{"compound": "cubic lead(II) fluoride", "method": "GGA-PBE", "bulk modulus [GPa]": 67, "observed": "bulk modulus 60.17 GPa (fluorite, single crystal, 298 K, adiabatic, resonance)"}
{"compound": "Hf3NbC4", "space_group": "Pm-3m", "method": "PET-OMAD-S (machine-learned potential)", "shear modulus (Hill average) [GPa]": 164.8, "Young's modulus (Hill average) [GPa]": 404.7, "highest zone-centre vibration of the computed cell [cm⁻¹]": 581.7, "energy of mixing from HfC and NbC in the Fm-3m structure [meV/atom]": -27.52, "Poisson's ratio (Hill average)": 0.228, "longitudinal speed of sound in a polycrystal [km/s]": 6.291}
{"compound": "zinc blende gallium arsenide", "method": "r2SCAN+D4", "theoretical band gap [eV]": 0.96, "observed": "band gap 1.42 eV (zincblende, 297 K, earlier measurement quoted from literature)"}
{"compound": "HgMgS₂", "space_group": "P4̄m2", "method": "GGA-PBEsol", "remark": "doubtful", "static dielectric constant": 12.5}
{"compound": "AsIn₂Sb", "space_group": "P4̄m2", "method": "GGA-PBE", "energy of mixing from InAs and InSb in the F-43m structure [meV/atom]": 21.04}
{"compound": "lithium metaborate (LiBO₂)", "space_group": "I4̄2d", "method": "PW91", "volume [Å³ per atom]": 7.3, "observed": "LiBO2 (P21/c): volume 9.26 Å³/atom (diffraction)"}
{"compound": "CaCd", "space_group": "Pm3̄m", "system": "fixed SrCd cell", "method": "GGA-PBEsol", "bulk modulus [GPa]": 16}
{"compound": "AlCo₂Mo", "space_group": "P4/mmm", "system": "fixed NbCo₂Al cell", "method": "GGA-PBEsol", "density of states within about 0.2 eV of the Fermi level [states/eV per atom]": 0.596, "mean Fermi velocity [10⁵ m/s]": 3.333, "Drude plasma energy (mean over directions) [eV]": 4.478, "Drude plasma energy (in the basal plane) [eV]": 4.567, "Drude plasma energy (along c) [eV]": 4.294, "resistivity times mean free path, ρλ (mean over directions) [10⁻¹⁶ Ω m²]": 11.57}
{"compound": "GaN₂Y", "space_group": "P4̄m2", "method": "GGA-PBEsol", "volume [Å³ per atom]": 14.4}
{"compound": "WC-type niobium nitride", "method": "SevenNet-l3i5 (machine-learned potential)", "remark": "without LO-TO splitting", "highest zone-center phonon frequency [cm⁻¹]": 540}
{"compound": "L12 Pt3Sn", "space_group": "Pm-3m", "method": "optB88-vdW", "density of states within about 0.4 eV of the Fermi level [states/eV per atom]": 0.329}
{"compound": "AlRhRuTi", "space_group": "P4mm", "method": "r2SCAN meta-GGA", "density [g/cm³]": 8.306, "mean distance to the nearest neighbour [Å]": 2.609, "lattice constant a [Å]": 3.051, "lattice constant c [Å]": 5.989, "mean distance from the Ti site to its 14 nearest neighbours [Å]": 2.803}
{"compound": "AlHSiSr", "space_group": "P3m1", "system": "-2.25% (0001) biaxial strain", "method": "PBEsol+D3(BJ)", "theoretical band gap [eV]": 0.48, "observed": "unstrained AlHSiSr (P3m1): optical gap 0.63 eV (at an unstated temperature, by optical absorption)"}
{"compound": "β-lithium antimonide", "system": "-2.25% uniaxial deformation along [111]", "method": "SCAN", "theoretical band gap [eV]": 0.95, "observed": "unstrained Li3Sb (β, Fm-3m): band gap 1.25 eV"}
{"compound": "LaMgBN", "space_group": "P4/nmm", "method": "r2SCAN meta-GGA", "lowest optical phonon at the zone centre (negative if imaginary) [cm⁻¹]": 94.27}
{"compound": "GeMgSc", "space_group": "P6₃/mmc", "method": "GGA-PBEsol", "density of states within about 0.2 eV of the Fermi level [states/eV per atom]": 0.462, "shear modulus (Hill average) [GPa]": 49.35, "Young's modulus (Hill average) [GPa]": 121.4, "Poisson's ratio (Hill average)": 0.230, "longitudinal speed of sound in a polycrystal [km/s]": 5.772, "transverse speed of sound in a polycrystal [km/s]": 3.417}
{"compound": "rock salt titanium nitride", "system": "+1.2% uniaxial deformation along [001]", "method": "r2SCAN meta-GGA", "volume [Å³ per atom]": 9.6, "observed": "unstrained TiN (Fm-3m): volume 9.51 Å³/atom (diffraction)"}
{"compound": "BInN₂", "space_group": "P4̄m2", "system": "+1% (001) biaxial strain", "method": "MS2", "theoretical band gap [eV]": 0.99}
{"compound": "wurtzite HgS", "space_group": "P63mc", "system": "on the lattice of CdS", "method": "mBJ", "theoretical band gap [eV]": 0.77, "observed": "unstrained HgS (α (cinnabar, hexagonal), P3121): band gap 2.0 eV"}
{"compound": "C54 TiSi2", "space_group": "Fddd", "system": "+2% biaxial strain in the (001) plane, other dimensions held", "method": "GGA-PBEsol", "electron-phonon coupling constant λ": 0.301, "electrons' mean free path at 300 K [nm]": 10.99}
{"compound": "C₂SiTi", "space_group": "P3m1", "method": "PBEsol0", "theoretical smallest direct gap [eV]": 2.283}
{"compound": "MgCu2-type Al₂Ca", "method": "vdW-DF-C09", "density of states within about 0.2 eV of the Fermi level [states/eV per atom]": 0.475}
{"compound": "BN", "space_group": "F-43m", "method": "RPBE", "mean electron effective mass [electron masses]": 0.39}
{"compound": "CNTi₂", "space_group": "P4/mmm", "method": "GGA-PBE", "volume [Å³ per atom]": 9.9}